DFT results

wurtzite BP
functional: DFT-LDA
cell volume per atom: 11.3 Å3/atom
experiment: BP (F-43m): volume = 11.77 Å³/atom (diffraction)

Al2LaO6Y (R32)
functional: GGA-PBE
crystal density: 5.813 g cm⁻³
mean nearest-neighbour distance: 2.003 Å
lattice parameter along the a axis: 5.362 Å
c-axis lattice parameter: 13.00 Å
average nearest-neighbor distance at the 3-coordinate Y site: 2.290 Å